Within DFT-PBEsol, ordered YSn0.5Ge0.5 [C2/m] ((2,2) superlattice) is found to have an atomic volume of 24.3 Å^3/atom.
Within HSE12, Ge2HfNi2Si2Zr [Pmm2] ((1,1) superlattice) is found to have an atomic volume of 15.4 Å^3/atom.
Experiment gives CoTa2 (I4/mcm) a volume of 15.49 Å³/atom (diffraction). Within PET-OMat-S (machine-learned potential), CoTa2 [I4/mcm] is found to have an atomic volume of 15.5 Å^3/atom.
Within DFT-PBEsol, GeMnMoV [F-43m] (remark: not the ground state) is found to have an atomic volume of 13.1 Å^3/atom.
CuTaTi [P4/nmm] was studied in SevenNet-l3i5 (machine-learned potential), where its atomic volume equals 15.9 Å^3/atom.
Experiment gives CuO (C2/c) a volume of 9.85 Å³/atom (diffraction). CuO [P42/mmc] was studied in MACE-MPA-0 (machine-learned potential), where its atomic volume equals 11.2 Å^3/atom.
Measurements on Ni3Sn (P63/mmc) find a volume of 12.89 Å³/atom (diffraction). D019 Ni3Sn was studied in DFT-PBEsol, where its atomic volume equals 12.4 Å^3/atom.
NiAuSn4 [P4/mmm] was studied in MACE-MPA-0 (machine-learned potential), where its atomic volume equals 23.7 Å^3/atom.
NiPdPtTa [P4/nmm] ((1,1) superlattice) was studied in DFT-r2SCAN, where its atomic volume equals 14.4 Å^3/atom.
Y2BiO2 [I4/mmm] was studied in MACE-MPA-0 (machine-learned potential), where its atomic volume equals 20.5 Å^3/atom.
Within DFT-HSE06, Bi2HgNa2Sr2Zn [P-4m2] ((2,2) superlattice) is found to have an atomic volume of 30.6 Å^3/atom.
Within DFT-HSE06, FeMoTi3V3 [R-3] ((2,2) superlattice) is found to have an atomic volume of 14.3 Å^3/atom.